{"formula": "Tl4O3", "case": "freestanding sheet", "xc": "HSE06@PBE", "theoretical E_g (direct) [eV]": 2.111}
{"formula": "orthorhombic SnGeSi2O8", "sg": "Imm2, No. 44", "xc": "hybrid DFT (HSE06)", "theoretical E_g (direct) [eV]": 4.549}
{"formula": "trigonal Lu2Y2La2O9", "sg": "P3m1, No. 156", "case": "-2.4% uniaxial strain along [0001]", "xc": "HSEsol", "theoretical E_g (direct) [eV]": 5.241}
{"formula": "rhombohedral AlLuLa2O6", "sg": "R3, No. 146", "xc": "HSE06@PBE", "theoretical E_g (direct) [eV]": 6.726}
{"formula": "monoclinic GaScSi2O7", "sg": "C2, No. 5", "xc": "DFT-PBEsol", "theoretical E_g (direct) [eV]": 4.148}
{"formula": "YAlO3", "sg": "R-3c", "xc": "DFT-PBEsol", "theoretical E_g (direct) [eV]": 5.109}
{"formula": "2H-GaP", "case": "-0.8% uniaxial strain along [0001]", "xc": "HSE06@PBE", "theoretical E_g (direct) [eV]": 2.083, "expt.": "GaP (P63mc): band gap 2.19 eV (nanostructure, film, 10 K, photoluminescence excitation)"}
{"formula": "trigonal Zn5Hg3S8", "sg": "P3m1, No. 156", "case": "+3% biaxial strain in the (0001) plane", "xc": "HSE06@PBE", "theoretical E_g (direct) [eV]": 1.438}
{"formula": "chalcopyrite BeSiN2", "sg": "I-42d", "case": "-1.2% uniaxial strain along [001]", "xc": "PBE+D3(BJ)", "theoretical E_g (direct) [eV]": 3.399}
{"formula": "monoclinic GeSiN2O", "sg": "Cm, No. 8", "case": "+2% biaxial strain in the (001) plane", "xc": "GLLB-SC", "theoretical E_g (direct) [eV]": 5.530}
{"formula": "tetragonal TeMoO6", "sg": "P4mm, No. 99", "xc": "MS2", "theoretical E_g (direct) [eV]": 1.753}
{"formula": "monoclinic GeSi2N4", "sg": "Cc, No. 9", "case": "-3% uniaxial strain along [001], other dimensions held", "xc": "HSE06@PBE", "theoretical E_g (direct) [eV]": 5.153}
{"formula": "tetragonal BiNaS2", "sg": "I4_1/amd, No. 141", "case": "-2% biaxial strain in the (001) plane", "xc": "DFT-PBEsol", "theoretical E_g (direct) [eV]": 0.845, "expt.": "BiNaS2 (alloy, Fm-3m): band gap 1.4 eV (nanostructure, optical absorption)"}
{"formula": "tetragonal Li4BN2Cl", "sg": "P4/mmm, No. 123", "xc": "SCAN", "theoretical E_g (direct) [eV]": 2.857}
{"formula": "trigonal AlInN2", "sg": "P3m1, No. 156", "case": "-3% biaxial strain in the (0001) plane, other dimensions held", "xc": "PBEsol+D3", "theoretical E_g (direct) [eV]": 0.193, "expt.": "Al0.5In0.5N (alloy, wurtzite, P63mc): optical gap 2.56 eV (film, sputtered on sapphire, degenerate n-type 10^20-10^21 cm-3, Burstein-Moss shifted)"}
{"formula": "monoclinic Rb2O6IBr", "sg": "Cm, No. 8", "xc": "GW (G₀W₀@PBE)", "theoretical E_g (direct) [eV]": 4.753}